Crystal  Space group  System  Functional  Remark  Result  observed
Cs$_2$MgGe$_3$Se$_8$  P2$_1$2$_1$2$_1$, orthorhombic  -  RPBE  it relaxed far from the starting structure  length of lattice vector a 7.999 angstrom; unit-cell edge length b 15.044 angstrom; unit-cell parameter c 18.463 angstrom  a = 7.663, b = 12.724, c = 17.772 Å (293 K, diffraction, on the paper's own axes)
HgSO4  Pmn21  -  AM05  -  volume per atom 13.3 Å3/atom  volume = 12.65 Å³/atom (diffraction)
niobium triselenide (NbSe$_3$)  P2$_1$/m, monoclinic  -  revPBE+D3  -  c$_{33}$ 133 GPa; c$_{44}$ 37.9 GPa; c$_{66}$ 31.8 GPa  -
kagome Fe$_3$Sn$_2$  -  -  BLYP  -  longitudinal elastic wave velocity 4.25 km s⁻¹; shear-wave speed 2.35 km s⁻¹; Debye temperature (Θ$_D$) 301 K  -
cadmium telluromolybdate (CdMoTeO$_6$)  P$\bar{4}$2$_1$m, tetragonal  -  DFT (PBEsol)  -  E$_{form}$ -1.54 eV atom⁻¹  -
c-boron arsenide  -  -  revTPSS  -  c$_{33}$ 278 GPa; c$_{44}$ 149 GPa; c$_{66}$ 149 GPa  C44 = 173 GPa (single crystal, 295 K, picosecond interferometry)
Ca2CuO3  Immm  -  SCAN  -  volume per atom 12.3 Å3/atom  volume = 12.56 Å³/atom (diffraction)
B11 TiAg  P4/nmm  -  r2SCAN meta-GGA  -  E$_{form}$ -0.06 eV atom⁻¹  formation enthalpy = -0.01658 eV/atom (powder, direct synthesis calorimetry)
pyrochlore Y2Ti2O7  Fd-3m  -  HSE06+D3  -  volume per atom 11.3 Å3/atom  volume = 11.70 Å³/atom (293 K, diffraction)
AuCu3-type LuPt$_3$  -  -  HSE06 hybrid DFT  -  volume per atom 16.6 Å3/atom  volume = 16.33 Å³/atom (diffraction)
ruthenium dioxide (RuO$_2$)  P4$_2$/mnm, tetragonal  -  rVV10  without LO-TO splitting  highest phonon wavenumber at q = 0 (without LO–TO splitting) 678 1/cm  highest zone-centre phonon = 716 cm⁻¹ (rutile, single crystal, B2g, highest of Raman-active modes only, Raman scattering)
zinc-blende copper(I) chloride  F$\bar{4}$3m, cubic  -  optB86b-vdW  -  TO(Γ) frequency 151 1/cm  zone-centre TO phonon = 181 cm⁻¹ (single crystal)
LuPd3  Pm-3m  -  B3LYP  -  volume per atom 17.6 Å3/atom  volume = 16.43 Å³/atom (diffraction)
chalcopyrite zinc germanium phosphide  -  -  DFT-LDA  the highest of several in any direction  ω$_{LO}$(q → 0) 399 1/cm  -
L12 PdAu$_3$  -  -  HSE06+D3  -  E$_{form}$ -0.10 eV atom⁻¹  PdAu3 (alloy, Fm-3m): formation enthalpy = -32 kJ/mol (298 K, direct reaction calorimetry)
orthorhombic barium orthosilicate  Pnma, orthorhombic  -  RPBE  -  length of lattice vector a 7.633 angstrom; unit-cell edge length b 5.947 angstrom; unit-cell parameter c 10.576 angstrom  a = 7.507, b = 5.811, c = 10.22 Å (powder XRD, on the paper's own axes)
potassium lutetium tungstate (KLuW$_2$O$_8$)  C2/c, monoclinic  -  HSE06 hybrid DFT  the highest of several in any direction  ω$_{LO}$(q → 0) 967 1/cm  -
rock-salt zirconium nitride  Fm$\bar{3}$m, cubic  -  BLYP  -  length of lattice vector a 4.647 angstrom  a = 4.61 Å (rock salt)
W5B21  P63/m  -  DFT (PBEsol)  in the model cell's axes, which needn't be the real crystal's  c$_{11}$ 628 GPa; c$_{12}$ 116 GPa; c$_{13}$ 153 GPa; c$_{33}$ 552 GPa; c$_{44}$ 269 GPa; c$_{66}$ 256 GPa  -
tetragonal BiOCl  P4/nmm  on the r2SCAN+rVV10 structure  DD-r2SCANH with spin-orbit coupling  -  computed direct band gap 4.26 eV  smallest direct gap = 3.5 eV (298 K, optical absorption)
Fe2B2O5  P-1  -  revTPSS  in its own antiferromagnetic order  magnetization M 0.00 μB/atom  -
hcp terbium  P6$_3$/mmc, hexagonal  -  revTPSS  -  volume per atom 30.9 Å3/atom  volume = 32.13 Å³/atom (diffraction)
EuPd$_2$Si$_2$  I4/mmm, tetragonal  -  LAK  in its own antiferromagnetic order  magnetization M 0.00 μB/atom  -
auricupride (Cu$_3$Au)  -  -  r2SCAN+D3  -  length of lattice vector a 3.707 angstrom  a = 3.74 Å (ordered cubic)
K$_3$GdF$_6$  P2$_1$/c, monoclinic  -  RPBE  without LO-TO splitting  highest phonon wavenumber at q = 0 (without LO–TO splitting) 418 1/cm  -
Na$_2$In$_2$GeSe$_6$  Cc, monoclinic  -  r2SCAN0  -  computed direct band gap 3.44 eV  band gap = 2.47 eV (powder, UV-vis-NIR diffuse reflectance)
zinc disulfide (ZnS$_2$)  Pa$\bar{3}$, cubic  on the r2SCAN structure  GLLB-SC  -  computed band gap 2.47 eV  band gap = 2.7 eV
rock-salt rubidium iodide  -  -  rev-vdW-DF2  -  c$_{33}$ 31.0 GPa; c$_{44}$ 2.7 GPa; c$_{66}$ 2.7 GPa  C44 = 2.81 GPa (single crystal, 240 K)
DyFeO$_3$ orthoferrite  -  -  r2SCAN+U  -  length of lattice vector a 5.599 angstrom; unit-cell edge length b 7.617 angstrom; unit-cell parameter c 5.272 angstrom  a = 5.304, b = 5.598, c = 7.624 Å (orthorhombic perovskite, powder, 300 K, Pbnm setting, x-ray diffraction, on the paper's own axes)
beta-gallium(III) selenide  Cc, monoclinic  -  optB86b-vdW  -  length of lattice vector a 6.717 angstrom; unit-cell edge length b 11.740 angstrom; unit-cell parameter c 6.703 angstrom; β 108.85 degrees  a = 6.66 Å (diffraction structure determination, on the paper's own axes)
cohenite (iron carbide)  -  -  r2SCAN+rVV10  -  magnetization M 1.73 μB/atom  saturation moment per atom = 1.2 μB (cementite, 291 K, average per Fe atom at 18 C)
permingeatite (Cu$_3$SbSe$_4$)  -  -  r2SCAN0  -  effective isotropic shear modulus μ 28.1 GPa; isotropic Young's modulus 73.5 GPa; ν (polycrystalline) 0.307; c$_{11}$ 85.1 GPa; c$_{12}$ 52.5 GPa; c$_{13}$ 52.3 GPa  shear modulus = 19 GPa (298 K), Young's modulus = 53 GPa (298 K), Poisson's ratio = 0.3 (polycrystal, 96.6% dense, 295 K, from measured sound velocities)